Computed values

Calculations on P_Ta in Mn2Ta2O7 [C2/m, No. 12] (1 out of 6) with r2SCAN (remark: not the ground state) yield a substitution energy of 1.90 eV.
Calculations on SrPtZn [P-6m2, No. 187] with MACE-MPA-0 (machine-learned potential) yield a bulk modulus of 55 GPa.
With r2SCAN, we obtain for L10 CoPt [P4/mmm, No. 123] a density of states within about 0.4 eV of the Fermi level of 0.814 states/eV per atom, a spin polarisation near the Fermi level of -62.65 % and a largest spin moment on one atom of 2.142 μB. When it is measured, the ordered moment is 1.7 μB (for Co, on a powder).
Calculations on CsAgBiCl6 [C2, No. 5] with PBEsol yield an energy of formation of -1.06 eV/atom.